First-principles data

Formula; Space group; Functional; Result; experiment
ThOs2P2; P3221; HSE; computed minimum direct band gap 0.72 eV; -
monoclinic Tl2In10Sn3Te19; C2; HSE; computed minimum direct band gap 1.47 eV; -
hexagonal CaNiCo2O6; P6_3/m; HSE; computed minimum direct band gap 2.95 eV; -
cubic copper(I) sulfide; Pn-3m; HSE; computed minimum direct band gap 2.60 eV; Cu2S (monoclinic low chalcocite, P21/c): smallest direct gap 1.47 eV (nanostructure, film, UV-visible reflectance)
tetragonal Ti2SiO5; I4_1/amd; HSE; computed minimum direct band gap 2.37 eV; -
rhombohedral silica; R-3c; HSE; computed minimum direct band gap 7.74 eV; SiO2 (P42/mnm): optical gap 8.75 eV (single crystal, 290 K, optical absorption threshold)
orthorhombic Mn3ScO6; Ibca; HSE; computed minimum direct band gap 2.68 eV; -
rhombohedral Mg3Ga3N5; R3m; HSE; "computed minimum direct band gap 2.30 eV; bandgap calculated with spin–orbit coupling (SOC) 2.29 eV; mass density 4.52 g/cm3; energy relative to the most stable decomposition products 58 meV/atom"; -
hexagonal MgNb2O4; P6_3/mmc; HSE; computed minimum direct band gap 2.44 eV; -
Pt2TiO6; Pbcn; r2SCAN+U; computed minimum direct band gap 1.25 eV; -
Ag3SnGe3SiP6; Cm; HSE; computed minimum direct band gap 0.72 eV; -
cubic FrMgF3; Pm-3m; HSE; "computed minimum direct band gap 7.89 eV; mass density 6.47 g/cm3; energy relative to the most stable decomposition products 112 meV/atom"; -
tetragonal ordered MgSe0.5S0.5; P-4m2; HSE; computed minimum direct band gap 3.83 eV; -
triclinic KSrBiTeO6; P-1; HSE; computed minimum direct band gap 3.45 eV; -
cubic BeAl2S4; Fd-3m; HSE; computed minimum direct band gap 3.21 eV; -
w-indium nitride; -; HSE; "computed minimum direct band gap 0.71 eV; mass density 6.93 g/cm3; energy relative to the most stable decomposition products 74 meV/atom"; band gap 0.69 eV (wurtzite, 298 K), density 6.81 g/cm³ (298 K)
monoclinic ZnMoF5; C2/c; r2SCAN+U; computed minimum direct band gap 3.83 eV; -
orthorhombic SiO(SO3); Pna2_1; HSE; computed minimum direct band gap 6.82 eV; -
MoSiN4; P-6m2; r²SCAN; computed minimum direct band gap 2.14 eV; -
orthorhombic Bi3AlO6; Cmc2_1; r2SCANh; "computed minimum direct band gap 4.11 eV; bandgap calculated with spin–orbit coupling (SOC) 3.22 eV; mass density 8.22 g/cm3; energy relative to the most stable decomposition products 95 meV/atom"; -
monoclinic Au3ScO6; C2/m; r²SCAN; computed minimum direct band gap 1.15 eV; -
rhombohedral AuGaO2; R-3m; HSE; computed minimum direct band gap 2.98 eV; -
monoclinic ZnPt2O5; Cc; HSE; "computed minimum direct band gap 2.27 eV; mass density 10.26 g/cm3; energy relative to the most stable decomposition products 63 meV/atom"; -
Ta5Nb3O12; R3; HSE; "computed minimum direct band gap 1.11 eV; bandgap calculated with spin–orbit coupling (SOC) 0.98 eV; mass density 8.42 g/cm3; energy relative to the most stable decomposition products -1 meV/atom"; -
orthorhombic Al2O2Se; Cmc2_1; HSE; "computed minimum direct band gap 3.05 eV; bandgap calculated with spin–orbit coupling (SOC) 3.00 eV"; -
Mg8ZnN6; P63/mcm; HSE; "computed minimum direct band gap 2.20 eV; mass density 3.08 g/cm3; energy relative to the most stable decomposition products 53 meV/atom"; -
orthorhombic ordered GeSb0.5As1.5; Pmc2_1; r2SCAN+rVV10; computed minimum direct band gap 0.92 eV; -
trigonal Ba3Sc2IrO9; P-3m1; HSE; computed minimum direct band gap 1.09 eV; -
orthorhombic LiAlW2Si3N8; Pmma; HSE; "computed minimum direct band gap 2.72 eV; bandgap calculated with spin–orbit coupling (SOC) 2.60 eV"; -
tetragonal YBi2O4I; P4/mmm; HSE; "computed minimum direct band gap 2.67 eV; mass density 7.89 g/cm3; energy relative to the most stable decomposition products -55 meV/atom"; -
triclinic MnSi4P5; P1; HSE; computed minimum direct band gap 1.24 eV; -
trigonal MgZn2O3; P3m1; HSE; computed minimum direct band gap 2.96 eV; MgZn2O3 (alloy, P63mc): band gap 3.99 eV (film, optical transmission)